TaAsO5 (No. 129), -1.2% uniaxial deformation along [110] by DSH → theoretical VBM–CBM gap 6.91 eV
3R-copper gallium oxide by HSE06 → theoretical VBM–CBM gap 2.41 eV; vs measured: band gap 2.55 eV (powder, optical absorption)
Ga3SbN3As (No. 156) by r²SCAN-L → theoretical VBM–CBM gap 0.00 eV
yttrium orthoaluminate (No. 155) by DD-PBE0 → theoretical VBM–CBM gap 6.84 eV
wurtzite-kesterite silver zinc tin sulfide, (001) in-plane biaxial strain of -0.75% by r2SCAN → theoretical VBM–CBM gap 1.10 eV
strontium disulfide (No. 140) by PBEsol → theoretical VBM–CBM gap 1.16 eV; vs measured: SrS2 (C2/c): band gap 2.47 eV (nanostructure, diffuse reflectance)
PbFCl-type LaSeF (P4/nmm) by SOGGA → theoretical VBM–CBM gap 0.93 eV; vs measured: band gap 2.2 eV
CaCd3O4 (Pm-3m) by PBEsol → theoretical VBM–CBM gap 0.00 eV